First-principles data

r2SCAN+rVV10 gives SnBr3 [R-3] a V/N of 32 A^3/atom.
DFT (r2SCAN) gives RhGd4LiSi4 [P21/m] a V/N of 21 A^3/atom.
When CrAg2O4 (Pnma) is measured, the volume is 13.99 Å³/atom (diffraction). r2SCAN+U gives CrAg2O4 [I-42d] a V/N of 14 A^3/atom.
r2SCAN+rVV10 predicts that TlAuI2 [I4/mcm] has a V/N of 36 A^3/atom.
DFT-PBE gives Fe2TbSi2 [I4/mmm] a V/N of 15 A^3/atom.
r2SCAN+rVV10 predicts that MnMg3S4 [P-43m] has a V/N of 22 A^3/atom.
DFT-PBE gives BiCsTe2 [R-3m] a V/N of 42 A^3/atom.
DFT (r2SCAN) gives FeSc2 [I4/mmm] a V/N of 19 A^3/atom.
r2SCAN+rVV10 gives AuBiS2 [P3121] a V/N of 24 A^3/atom.
DFT (r2SCAN) gives Fe2CuO4 [Cm] a V/N of 11 A^3/atom.
r2SCAN+rVV10 predicts that FeCoCl4 [Imma] has a V/N of 21 A^3/atom.
In the lab, Pb3V2O8 (R-3m) shows a volume of 16.27 Å³/atom (diffraction). DFT-PBE gives Pb3V2O8 [R-3m] a V/N of 15 A^3/atom.